crystal; space group; functional; formation energy [eV per atom]; experiment
cubic IrCu7; Fm-3m; vdW-DF-cx; 0.04; -
monoclinic YNaO2; C2/m; r²SCAN; -3.05; -
InAl2P2N; I-4m2; LDA; -0.55; -
rhombohedral CuInS2; R3m; GGA-PBEsol; -0.45; CuInS2 (I-42d): formation enthalpy = -222 kJ/mol, or -0.574 eV per atom (give or take 0.034, from 902 to 1,110 K, by Knudsen-cell mass spectrometry)